First-principles data

## Ti4WC5 (R-3m)
DFT (PBE) results
a-axis lattice constant: 3.065 angstrom
c: 37.72 angstrom

## Ta2AsP (Imm2)
DFT (PBE) results
a-axis lattice constant: 3.380 angstrom
b-axis length: 3.420 angstrom
c: 11.60 angstrom
crystal density: 11.59 g/cm³
mean NN distance: 2.560 angstrom
shortest interatomic contact: 2.530 angstrom

## zinc-blende BP (F-43m)
DFT (PBE) results
a-axis lattice constant: 4.546 angstrom
crystal density: 2.953 g/cm³
mean NN distance: 1.969 angstrom
shortest interatomic contact: 1.969 angstrom
observed: a = 4.54 Å (cubic), density 2.9 g/cm³ (cubic, 298 K)

## rock-salt InN (Fm-3m)
DFT (PBE) results
a-axis lattice constant: 4.710 angstrom
crystal density: 8.190 g/cm³
mean NN distance: 2.355 angstrom
shortest interatomic contact: 2.355 angstrom
observed: InN (wurtzite, P63mc): density 6.88 g/cm³ (300 K)

## SnTiNi2O6 (R3)
DFT (PBEsol) results
a-axis lattice constant: 5.132 angstrom
c: 13.70 angstrom
crystal density: 6.056 g/cm³
mean NN distance: 1.959 angstrom
average distance between Ni and its 6 nearest neighbours: 2.053 angstrom

## Pb5S2Se3 (C2/m)
DFT (PBE) results
a-axis lattice constant: 14.38 angstrom
b-axis length: 4.338 angstrom
c: 10.62 angstrom
crystal density: 7.697 g/cm³
mean NN distance: 3.038 angstrom
angle between the a and c axes of the conventional cell: 119.5 °

## Ga3AsSb2 (P3m1), Sn dopant on a Sb site (site 1 of 2), biaxial ε∥ = +3% in (0001) ({111} in cubic indices), 1/8 substitution
DFT-LDA results
a-axis lattice constant: 4.308 angstrom
c: 10.13 angstrom
mean dopant-site bond length (CN = 4): 2.600 angstrom
volumetric strain based on volume per atom: 0.293 %

## Ta6C2N (P312), Se dopant on a C site (site 1 of 2), 1-in-6 replacement
r2SCAN meta-GGA results
a-axis lattice constant: 5.442 angstrom
c: 4.978 angstrom
mean dopant-site bond length (CN = 6): 2.406 angstrom
volumetric strain based on volume per atom: 4.308 %

## CdCa3O4 (P4/mmm)
DFT (PBEsol) results
a-axis lattice constant: 3.361 angstrom
c: 9.454 angstrom
crystal density: 4.612 g/cm³
mean NN distance: 2.348 angstrom
shortest interatomic contact: 2.319 angstrom

## chalcopyrite MgGeP2, Ga dopant on a Mg site, 1-in-8 replacement
DFT (PBE) results
a-axis lattice constant: 5.789 angstrom
c: 10.71 angstrom
mean dopant-site bond length (CN = 4): 2.429 angstrom
volumetric strain based on volume per atom: -0.513 %

## V5S4 (I4/m)
DFT (PBEsol) results
a-axis lattice constant: 8.857 angstrom
c: 3.116 angstrom
crystal density: 5.202 g/cm³
mean NN distance: 2.320 angstrom
shortest interatomic contact: 2.300 angstrom
observed: a = 8.988, c = 3.224 Å (diffraction)

## Ti3LaSi4 (Pm), Sb dopant on a Si site (site 3 of 4), 6.25% Sb doping
r2SCAN meta-GGA results
a-axis lattice constant: 5.284 angstrom
b-axis length: 3.762 angstrom
c: 7.230 angstrom
mean dopant-site bond length (CN = 9): 2.843 angstrom
volumetric strain based on volume per atom: 0.798 %

## ordered In0.25Ga0.75S (P3m1), Cl dopant on a S site (site 1 of 4), 2.78% Cl doping
PBE+D3(BJ) results
a-axis lattice constant: 3.669 angstrom
c: 15.53 angstrom
mean dopant-site bond length (CN = 3): 2.546 angstrom
volumetric strain based on volume per atom: 0.359 %

## B3N2P (P3m1), S substituting for P, 1 in 4
r2SCAN meta-GGA results
a-axis lattice constant: 2.763 angstrom
c: 6.977 angstrom
mean dopant-site bond length (CN = 4): 1.887 angstrom
volumetric strain based on volume per atom: -0.699 %

## ordered HfSn0.5Ge0.5O4 (I-4m2)
DFT (PBEsol) results
a-axis lattice constant: 6.703 angstrom
c: 6.513 angstrom
crystal density: 7.675 g/cm³
mean NN distance: 1.888 angstrom
average distance between Ge and its 4 nearest neighbours: 1.764 angstrom

## ordered W0.5Mo0.5SSe (Pm)
PBE+D3(BJ) results
a-axis lattice constant: 5.563 angstrom
b-axis length: 3.215 angstrom
c: 12.45 angstrom
crystal density: 7.487 g/cm³
mean NN distance: 2.443 angstrom
angle between the a and c axes of the conventional cell: 90.01 °

## VF2 (P42/mnm)
DFT (PBEsol) results
a-axis lattice constant: 4.726 angstrom
c: 3.238 angstrom
crystal density: 4.084 g/cm³
mean NN distance: 2.051 angstrom
shortest interatomic contact: 2.051 angstrom
observed: a = 4.8, c = 3.24 Å (rutile, X-ray diffraction), density 3.96 g/cm³ (293 K)

## BiSbTe3 (P2/m)
PBE+D3(BJ) results
a-axis lattice constant: 7.489 angstrom
b-axis length: 4.313 angstrom
c: 10.43 angstrom
crystal density: 7.232 g/cm³
mean NN distance: 3.042 angstrom
angle between the a and c axes of the conventional cell: 103.5 °

## SnCdAs2 (R-3m), In dopant on a Sn site, 1-in-7 replacement
DFT (PBEsol) results
a-axis lattice constant: 3.979 angstrom
c: 19.52 angstrom
mean dopant-site bond length (CN = 6): 2.819 angstrom
volumetric strain based on volume per atom: -0.170 %

## Al2Ni (Immm)
DFT (PBE) results
a-axis lattice constant: 3.164 angstrom
b-axis length: 3.217 angstrom
c: 7.975 angstrom
crystal density: 4.609 g/cm³
mean NN distance: 2.550 angstrom
shortest interatomic contact: 2.532 angstrom

## ordered In0.5Ga0.5AlO3 (R3), Ge dopant on a Ga site, 1-in-4 replacement
DFT (PBE) results
a-axis lattice constant: 5.102 angstrom
c: 13.62 angstrom
mean dopant-site bond length (CN = 6): 2.000 angstrom
volumetric strain based on volume per atom: 1.047 %

## tetragonal BaFe2As2 (I4/mmm)
DFT (PBEsol) results
a-axis lattice constant: 3.908 angstrom
c: 12.34 angstrom
crystal density: 7.028 g/cm³
mean NN distance: 2.502 angstrom
shortest interatomic contact: 2.291 angstrom
observed: a = 3.961, c = 13.02 Å (293 K, diffraction)

## TiP2S6 (Fdd2)
r2SCAN meta-GGA results
a-axis lattice constant: 7.901 angstrom
b-axis length: 11.25 angstrom
c: 21.14 angstrom
observed: a = 7.44, b = 10.842, c = 21.535 Å (diffraction, on the paper's own axes)

## TiGe2, (010) film, about 11 Å thick
DFT (PBEsol) results
a-axis lattice constant: 4.994 angstrom
b-axis length: 8.739 angstrom
mean NN distance: 2.594 angstrom
vertical height h between the lowest and highest atoms: 9.716 angstrom

## ordered Cs0.5Rb0.5SbO3 (Fm-3m), Tl dopant on a Rb site, 1-in-4 replacement
r2SCAN meta-GGA results
a-axis lattice constant: 8.175 angstrom
mean dopant-site bond length (CN = 12): 2.833 angstrom
volumetric strain based on volume per atom: 0.419 %

## Sc2Ge2Se5 (P-3m1)
rVV10 results
a-axis lattice constant: 3.971 angstrom
c: 16.07 angstrom
crystal density: 4.768 g/cm³
mean NN distance: 2.756 angstrom
average distance between Se and its 3 nearest neighbours: 2.769 angstrom

## theta-Al2O3
DFT (PBE) results
a-axis lattice constant: 11.91 angstrom
b-axis length: 2.936 angstrom
c: 5.662 angstrom
crystal density: 3.526 g/cm³
mean NN distance: 1.800 angstrom
angle between the a and c axes of the conventional cell: 104.0 °
observed: a = 11.795, b = 2.91, c = 5.621 Å (powder, diffraction structure refinement, on the paper's own axes), density 3.6 g/cm³ (θ, approximate value)

## Ge7C (P3m1), P dopant on a Ge site (site 5 of 7), 1-in-28 replacement
DFT (PBEsol) results
a-axis lattice constant: 3.826 angstrom
c: 12.64 angstrom
mean separation between the doped site and its nearest neighbour (NN): 1.854 angstrom
volumetric strain based on volume per atom: -0.495 %

## WTaC (P3m1)
DFT (PBEsol) results
a-axis lattice constant: 3.073 angstrom
c: 4.739 angstrom

## Ti3Hg (Pm-3m)
DFT-LDA results
a-axis lattice constant: 4.036 angstrom
observed: a = 4.165 Å (Cu3Au type, high-temperature form)

## Al2Mg2Ba (Cm)
DFT (PBE) results
a-axis lattice constant: 13.65 angstrom
b-axis length: 4.472 angstrom
c: 10.29 angstrom

## ordered In0.5Al0.5As0.5P0.5 (P3m1)
r2SCAN meta-GGA results
a-axis lattice constant: 4.086 angstrom
c: 6.709 angstrom